Calculated properties

SrTiN2 in P4/nmm was studied in DFT-r2SCAN, where its calculated density equals 4.68 g cm⁻³, its energy relative to the most stable decomposition products equals -134 meV atom⁻¹ and its cohesion energy equals 5.62 eV atom⁻¹.
Within DFT-PBE, Ca2CrNbO6 in P21/c is found to have a calculated density of 4.57 g cm⁻³, an energy relative to the most stable decomposition products of -21 meV atom⁻¹ and a cohesion energy of 6.11 eV atom⁻¹.
Within DFT-PBE, Ba3VO5 in I4/mcm is found to have a calculated density of 5.63 g cm⁻³, an energy relative to the most stable decomposition products of 13 meV atom⁻¹, a cohesion energy of 5.63 eV atom⁻¹ and a total density of states (TDOS) at E_F of 0.71 per eV per atom.
Na3CaZnFe3O8 in P-4 was studied in DFT-r2SCAN (remark: the magnetic order is undecided), where its largest atomic magnetic moment equals 3.58 μB, its saturation magnetisation μ_0M_s equals 0.27 T and its min(E_non-FM) − E_FM equals -260 meV per magnetic atom.
Bi2Mn3O8F2 in C2/m was studied in the learned potential PET-OMATPES, at its own relaxed structure and not DFT's, where its MLIP-relaxed volume equals 12.70 Å³/atom, its E_f (MLIP energies, MLIP-relaxed geometries) equals -1.952 eV atom⁻¹ and its MLIP energy above competing phases (MLIP-relaxed structures) equals 35 meV atom⁻¹.
Within DFT-HSE06, K2Ag2ZrTe4 in C222 is found to have a formation energy per atom of -0.90 eV atom⁻¹.
CaCu5-type LaCo5 in P6/mmm was studied in DFT-r2SCAN, where its cell volume per atom equals 14.8 Å³/atom. Experimentally, it has a volume of 14.96 Å³/atom (diffraction).
Fe(OH)Cl2·H2O in P-1 was studied in r2SCAN+rVV10, where its largest atomic magnetic moment equals 3.83 μB, its saturation magnetisation μ_0M_s equals 0.00 T and its min(E_non-FM) − E_FM equals -24 meV per magnetic atom.
magnesium indium selenide in C2/m (gap: G0W0, wavelength: 589, thickness: 500) was studied in r2SCAN+rVV10 with independent particles and G0W0's gap, where absorption reaches 1 per μm (remark: by direct transitions alone, 0.22 eV above the indirect gap), where its photon energy at which the absorption coefficient reaches 1 μm⁻¹ equals 2.60 eV.
K2Mn2FeS4 in Ccce was studied in DFT-PBE, where its largest atomic magnetic moment equals 3.21 μB and its saturation magnetisation μ_0M_s equals 0.00 T.
Within DFT-r2SCAN, Ni4Al3Sn in P4/mmm is found to have a net magnetization of 0.00 μB/atom.
Within r2SCAN+rVV10, indium sesquitelluride in Imm2 is found to have a cell volume per atom of 36.0 Å³/atom. In experiments on In2Te3 (F-43m), the volume is 35.18 Å³/atom (diffraction).